SnCO4 in P2 | SevenNet-0 (machine-learned potential) | lowest zone-center optical phonon frequency (negative if imaginary) 30.42 cm⁻¹
fluorite-type CoSi2 | PBEsol | V/N 12.5 Å³ per atom; vs experimental value: volume 12.87 Å³/atom (diffraction)
Co2LiTl in P6_3/mmc, #194 | PBEsol | lattice parameter along the a axis 4.206 Å | c-axis lattice parameter 7.466 Å | crystallographic density Dx 9.557 g/cm^3 | mean nearest-neighbour (NN) spacing 2.445 Å
GaLa2O6Ti in P4/mmm, #123 | PBEsol | E_f -2.99 eV per atom